First-principles data

At the rVV10 level, CH3N3O2Se (space group P-1, no. 2) (under 4 GPa) shows a volume of 10.2 Å^3/atom.
According to r²SCAN, Rb2NaCoH6 (space group P-3m1) has a volume of 16.5 Å^3/atom.
At the r²SCAN level, AgCo3Al4 (space group P4/mmm, no. 123) shows a volume of 12.5 Å^3/atom.
According to r2SCAN+D3(BJ)-ATM, ZrTiN2 (space group Cm, no. 8) has a volume of 10.8 Å^3/atom.
At the PET-OMat-S (machine-learned potential) level, Ti8Cr (space group I4/mmm, no. 139) shows a volume of 16.6 Å^3/atom.
At the PET-OMat-S (machine-learned potential) level, Ru4Co2PdNi (space group Amm2, no. 38) shows a volume of 12.9 Å^3/atom.
According to DFT-LDA, SnI2 (space group Pnma, no. 62) has a volume of 35.5 Å^3/atom.
At the r²SCAN level, Pb5TeSe4 (space group C2/m) (at 3 GPa) shows a volume of 28.9 Å^3/atom.
According to GGA-PBEsol, Mn3Fe3Co2Ni4 (space group P2/m, no. 10) has a volume of 11.3 Å^3/atom.
When unstrained Bi2O3 (P-421c) is measured, the volume is 16.88 Å³/atom (diffraction). At the r²SCAN level, Bi2O3 (space group P31c, no. 159) (-1.2% equibiaxial strain in (0001)) shows a volume of 15.6 Å^3/atom.
At the PET-OMat-S+D3(BJ) (machine-learned potential) level, LaAlSiO (space group P63mc, no. 186) shows a volume of 19.3 Å^3/atom.
At the HISS level, CaNb2In4 (space group I4/mmm, no. 139) shows a volume of 22.0 Å^3/atom.
Experimentally, Na3N (Pm-3m) has a volume of 26.37 Å³/atom (293 K, diffraction). According to GGA-PBEsol, Na3N (space group Pm-3m) has a volume of 25.9 Å^3/atom.
At the GGA-PBEsol level, Ba2BiTaO6 (space group R-3, no. 148) shows a volume of 15.6 Å^3/atom.
According to r2SCAN+D3(BJ), Ti2Sn2S7Se (space group P3m1, no. 156) has a volume of 21.5 Å^3/atom.
According to r²SCAN, VFe3 (space group I4/mmm, no. 139) (remark: doubtful) has a volume of 12.2 Å^3/atom.